Computed values

[HSEsol] CuI [F-43m], on the lattice of CuAt (remark: without LO-TO splitting): highest optical phonon frequency at Γ = 101 cm^-1; vs observed: unstrained CuI (F-43m): highest zone-centre phonon 133 cm⁻¹ (single crystal, 80 K, Raman)
[DFT-HSE06] intermetallic V₃Re [P4/mmm, No. 123]: cell volume per atom = 13.3 A^3/atom
[DFT-PBEsol] PbSn₃Te₄ (lead tin telluride) [Cmmm, No. 65]: bulk modulus = 46 GPa
[DFT (LDA)] intermetallic Pt₄Pd₆LiAu [I4/mmm, No. 139] (remark: doubtful: it includes the strain energy of another functional's geometry): formation energy = -0.10 eV atom⁻¹